Simulation summary

Cd23PtSe24 (C2/m)
functional: DFT-HSE06
computed E_gap: 1.04 eV

CsMgP (P4/nmm)
functional: DFT-HSE06
computed E_gap: 1.96 eV

CsWS3 (C2/m)
functional: DFT-HSE06
computed E_gap: 2.14 eV

LiNiAl2 (Fm-3m)
functional: DFT-r2SCAN
computed E_gap: 0.00 eV

CoPdPt (R3m)
functional: DFT-r2SCAN
computed E_gap: 0.00 eV

Na3Ge5TaO14 (P321)
functional: DFT-HSE06
computed E_gap: 4.50 eV

MgPd5Te (P4/mmm)
functional: DFT-PBEsol
computed E_gap: 0.00 eV

Sr2AlVO6 (Fm-3m)
functional: evGW0
computed E_gap: 3.15 eV

BeAl2O4 (Fd-3m)
functional: DFT-HSE06
computed E_gap: 8.70 eV
measured: BeAl2O4 (chrysoberyl, Pnma): band gap 9.0 eV (single crystal)

PrLuO2I2 (P4mm)
functional: DFT-HSE06
remark: 4f levels left out
computed E_gap: 4.11 eV

SrTaOF5 (Pmmn), start: r²SCAN
functional: GW (G₀W₀@r²SCAN)
computed E_gap: 7.45 eV

KBi7Cu7RuO8Se8 (Pm)
functional: DFT-HSE06
computed E_gap: 0.78 eV

CaMg2N2 (P-3m1)
functional: DFT-HSE06
computed E_gap: 3.25 eV
measured: band gap 3.2 eV (trigonal P-3m1, powder, 300 K, diffuse reflectance)

CsCdInS3 (C2/c)
functional: r²SCAN+rVV10
computed E_gap: 2.40 eV

ordered Hg0.5Cd0.5Te (I-42d)
functional: DFT-HSE06
computed E_gap: 0.75 eV

CsTi2As2O (P4/mmm)
functional: DFT-r2SCAN
computed E_gap: 0.00 eV

Mg2NiB6 (Pbam)
functional: DFT-HSE06
computed E_gap: 0.00 eV

Cd6GeTe8 (Imm2)
functional: DFT-HSE06
computed E_gap: 0.22 eV

La6Mg5Be7P6N24 (P1)
functional: DFT-HSE06
computed E_gap: 3.87 eV

AgCuAl2Te4 (I-4)
functional: DFT-HSE06
computed E_gap: 2.07 eV

Ca16PbSi7O32 (Pm)
functional: PBE0
computed E_gap: 5.01 eV

Bi3SbS6 (P21/m)
functional: DFT-HSE06
computed E_gap: 1.55 eV

AgCu2AsS4 (Pmn21)
functional: HSE06+D3
computed E_gap: 1.67 eV

KSi3As3 (Pbam)
functional: G0W0 with spin-orbit coupling
computed E_gap: 2.39 eV

beta-Mg3As2
functional: DFT-HSE06
computed E_gap: 1.53 eV
measured: Mg3As2 (cubic, Ia-3): band gap 2.6 eV

AgInTeS (I212121)
functional: HSEsol
computed E_gap: 1.08 eV

BaCo10As6 (Pnma)
functional: DFT-r2SCAN
computed E_gap: 0.00 eV

Zn8Be8Ge15RuN32 (P-4)
functional: B3LYP
computed E_gap: 2.93 eV

CuMg2AlTe4 (I-4)
functional: HSE06+D3
computed E_gap: 2.73 eV

CuMg2InW4O16 (P2/c)
functional: DFT-HSE06
computed E_gap: 2.20 eV

LuAl2Te2S2 (R-3m)
functional: HSE06+D3
computed E_gap: 2.20 eV

BaCu3 (Pmmn)
functional: DFT-r2SCAN
computed E_gap: 0.00 eV